Simulation summary

At the BLYP level, Ni₃Sn₄ (C2/m, #12) shows a bulk modulus B of 75 GPa.

At the r2SCAN+D4 level, yttrium hexaboride (Pm3̄m, #221) shows a longitudinal acoustic velocity (vL) of 8.91 km s⁻¹, a transverse acoustic velocity of 4.82 km s⁻¹ and a characteristic Debye temperature Θ of 685 K. Experiment gives it a Debye temperature of 706 K (CaB6-type cubic, single crystal, calorimetric, low-temperature specific heat).

According to r2SCAN+D4, B20 cobalt monosilicide has a modulus of elasticity in shear (isotropic) of 137 GPa, a tensile modulus (isotropic) of 348 GPa, a Poisson coefficient ν in the isotropic approximation of 0.272, an elastic stiffness constant C11 of 432 GPa, an elastic stiffness constant C12 of 164 GPa and an elastic stiffness constant C13 of 164 GPa. Experiment gives it a C11 of 354.3 GPa (single crystal, 6.5 K, sound velocities) and a C12 of 131.3 GPa (single crystal, 300 K).

According to PBE+U, K₂AgVS₄ (Fddd, #70) has a mean atomic volume of 27.4 A^3/atom. When it is measured, the volume is 26.18 Å³/atom (diffraction).

According to r2SCAN+rVV10, fcc iridium has an elastic stiffness constant C33 of 655 GPa, an elastic stiffness constant C44 of 288 GPa and an elastic stiffness constant C66 of 288 GPa. As measured, it has a C44 of 256 GPa (single crystal, 300 K).

At the B3LYP level, spinel CuV₂S₄ shows a mean atomic volume of 18.3 A^3/atom.

According to optB86b-vdW, rock-salt lanthanum monotelluride has a mean atomic volume of 33.4 A^3/atom. Measurements on it find a volume of 32.91 Å³/atom (diffraction).

According to PBE0, rock-salt potassium bromide has a highest zone-center phonon frequency with LO-TO splitting of 157 cm^-1 and a Γ-point LO phonon wavenumber of 157 cm^-1. Experiment gives it a zone-centre LO phonon of 163 cm⁻¹ (rock-salt, neutron scattering).

At the rVV10 level, tetragonal SrC2 (I4/mmm) shows a cell parameter a of 4.105 Å and a c lattice constant of 6.804 Å. When it is measured, a = 4.1, c = 6.68 Å (C11, CaC2 type).

At the r2SCAN+rVV10 level, β-strontium cyanamide shows a formation energy from the elements of -1.01 eV/atom. Experiment gives SrCN2 (phase not stated) a formation enthalpy of -72.5 kcal/mol (298 K).

According to LAK, Bi₂Ge₃O₉ (P6₃/m, #176) has a cell parameter a of 7.066 Å and a c lattice constant of 10.064 Å. In experiments on it, a = 7.006, c = 9.786 Å (diffraction).

At the optB86b-vdW level, LuCd₄O(BO₃)₃ (Cm, #8) shows a mean atomic volume of 11.8 A^3/atom. In the lab, it shows a volume of 11.77 Å³/atom (293 K, diffraction).

At the GLLB-SC level, sulvanite Cu₃VS₄ (at the r2SCAN geometry) shows a theoretical smallest valence-to-conduction band separation at the same k-point of 2.07 eV.

According to BEEF-vdW, CuH (P63mc) has a modulus of elasticity in shear (isotropic) of 29.6 GPa, a tensile modulus (isotropic) of 80.5 GPa, a Poisson coefficient ν in the isotropic approximation of 0.358, an elastic stiffness constant C11 of 134 GPa, an elastic stiffness constant C12 of 74.5 GPa and an elastic stiffness constant C13 of 75.3 GPa.

According to PBE0, zinc manganite (I4₁/amd, #141) has a theoretical E_gap of 3.86 eV. Measurements on ZnMn2O4 (I41/amd) find a band gap of 1.7 eV (spinel, p-type).

At the HSE06+D3 level, CdSiP2 (I-42d) shows a mean atomic volume of 20.5 A^3/atom.